Computed values

PET-OMat-S (machine-learned potential) gives ordered Cd0.2Zn0.8S0.4Se0.6 (space group Imm2) ((100) plane strained biaxially by -1%) a volume of 23 Å³ per atom.
PBEsol gives Al7 As2 N3 Sb2 (space group P1) a calculated band gap of 0.6 eV.
r²SCAN+rVV10 gives Ge1 Hf1 Te4 (space group Cmc21) (under 1.5 GPa pressure) (remark: doubtful: two programs disagree under rev-vdW-DF2) a lattice constant b of 15.69 Å. In experiments on Ge1 Hf1 Te4 (Cmc21), a = 3.979, b = 15.953, c = 10.973 Å (290 K, diffraction, on the paper's own axes).
PBEsol gives Ag1 Cu1 In2 S4 (space group I-42m) a shear modulus (Hill average) of 20.99 GPa, a Young's modulus (Hill average) of 57.24 GPa, an elastic constant C11 of 87.57 GPa, an elastic constant C12 of 64.57 GPa, an elastic constant C13 of 60.78 GPa and an elastic constant C33 of 83.92 GPa.